First-principles data

Task: estimate the r2SCAN result for ordered AlP0.5As0.5 (Pm, No. 6).
Answer: calculated band gap 1.7 eV

Task: estimate the HSE06 result for the (11-20) surface plane of MgHg2STe2 (P3m1, No. 156) (t_film = 4.5 Å).
Answer: calculated band gap 2.5 eV

Task: estimate the RPBE result for a (100) slab of InSb (≈12 Å thick, Sb → N substitution at the outermost Sb sites).
Answer: calculated band gap 0.0 eV

Q: What does PBE give for HgTeWO6 (P-42_1m, No. 113)?
A: The calculated band gap is 2.3 eV.

Q: What does GLLB-SC give for wurtzite AlN?
A: The calculated band gap is 6.4 eV.
Experimentally, it has a band gap of 6.2 eV (adamantine, 300 K).

Task: estimate the HSE06 result for TlInPb2I6 (Amm2).
Answer: calculated band gap 2.6 eV

Q: What does PBEsol give for the (11-20) surface plane of LiInO2 (R-3m, No. 166) (t_film = 4.8 Å)?
A: The calculated band gap is 1.2 eV.
In experiments on bulk LiInO2 (tetragonal, I41/amd), the band gap is 4.0 eV (powder, UV-vis diffuse reflectance).

Task: estimate the r2SCAN result for the (10-10) surface of δ′-NbN (P63/mmc) (10.1 Å film).
Answer: calculated band gap 0.0 eV
In experiments on bulk NbN (phase not stated), the band gap is 0 eV (a metal, no gap).

Task: estimate the r2SCAN result for a (0001) slab of CoNi2 (around 12 Å thick, {111} surface in the parent cubic setting).
Answer: calculated band gap 0.0 eV

Task: estimate the HSE06@PBE result for the (100) surface plane of ferroelectric orthorhombic ZrO2 (t_film = 13.3 Å).
Answer: calculated band gap 5.5 eV
In the lab, ZrO2 (phase not stated) shows a band gap of 5.8 eV (gate oxide).

Task: estimate the WC result for Nb12Al2GaSn (Fm-3, No. 202).
Answer: calculated band gap 0.0 eV

Q: What does HSE06 give for a 2D sheet of Mo2WS3Te3?
A: The calculated band gap is 1.5 eV.

Q: What does r2SCAN give for PtAg2Au3 (P4mm)?
A: The calculated band gap is 0.0 eV.

Task: estimate the HSE06@PBE result for the (0001) surface plane of K3P (P6_3/mmc, No. 194) (t_film = 5.1 Å).
Answer: calculated band gap 0.8 eV

Task: estimate the LDA result for the (101) surface plane of TlSe (I4/mcm, No. 140) (t_film = 5.2 Å) (remark: doubtful: the cells may differ in a second way, such as a distortion that only some of them made, so their differences needn't come from the stated change).
Answer: calculated band gap 1.0 eV
In experiments on bulk TlSe (tetragonal, I4/mcm), the band gap is 0.73 eV (single crystal, indirect, optical absorption).

Q: What does PBE+D3(BJ) give for Al2PbGeI2 (P3m1)?
A: The calculated band gap is 0.0 eV.

Q: What does optB86b-vdW give for HfWC2 (P-6m2, No. 187)?
A: The calculated band gap is 0.0 eV.

Q: What does HSE06 give for GeBi2SeTe3 (R3m, No. 160) (remark: doubtful: the step to a band edge, which was taken from another method's bands, may not hold here)?
A: The calculated band gap is 0.4 eV.

Task: estimate the PBEsol result for a (11-20) slab of ordered TaAs0.5P0.5 (ca. 10 Å thick).
Answer: calculated band gap 0.0 eV

Task: estimate the PBE result for the (11-20) surface plane of Nb2CN (P3m1, No. 156) (t_film = 8.3 Å).
Answer: calculated band gap 0.0 eV

Task: estimate the r²SCAN+D3(BJ) result for a 2D sheet of Bi2Te2Se (R-3m, No. 166) (2-layer stack).
Answer: calculated band gap 0.7 eV
Experimentally, Bi2Te2Se (R-3m) has a band gap of 0.3 eV (n-type).

Task: estimate the PBE0@PBE result for Li2CN2 (I4/mmm, No. 139).
Answer: calculated band gap 5.6 eV

Q: What does HSE06@PBE give for ordered Ge0.5Si0.5O2 (F222, No. 22)?
A: The calculated band gap is 5.3 eV.

Q: What does HSE06@PBE give for a sheet of beta-GaSe (P63/mmc) (2 layers)?
A: The calculated band gap is 2.3 eV.
Experiment gives GaSe (P63/mmc) a band gap of 2.3 eV (film, 3 layers, 77 K, scanning tunnelling spectroscopy).

Q: What does revPBE give for Cs2SnI6 (Fm-3m, No. 225)?
A: The calculated band gap is 0.3 eV.

Q: What does PW91 give for a (001) film of In2Sn (about 7 Å thick ({110} on the underlying tetragonal axes))?
A: The calculated band gap is 0.0 eV.

Q: What does LDA give for the (11-20) surface plane of ordered ZnS0.5Se0.5 (R3m, No. 160) (t_film = 5.8 Å)?
A: The calculated band gap is 2.1 eV.

Q: What does HSE06@PBE give for a 2D sheet of ordered GaSe0.5S0.5 (P6_3mc, No. 186) (1 monolayer)?
A: The calculated band gap is 3.1 eV.

Q: What does PBE0@PBE give for the (11-20) surface plane of BiSb (R3m, No. 160) (t_film = 6.7 Å)?
A: The calculated band gap is 1.1 eV.

Task: estimate the PBEsol result for the (010) surface of WMoO4 (Cmmm) (14.0 Å film).
Answer: calculated band gap 0.0 eV

Q: What does r2SCAN give for the (010) surface plane of In2GaAlAs4 (Cm, No. 8) (t_film = 4.2 Å)?
A: The calculated band gap is 1.9 eV.

Task: estimate the HSE06@PBE result for the (11-20) surface plane of h-MgO (P6_3/mmc, No. 194) (t_film = 10.5 Å).
Answer: calculated band gap 4.6 eV
Experiment gives bulk MgO (Fm-3m) a band gap of 7.8 eV (direct).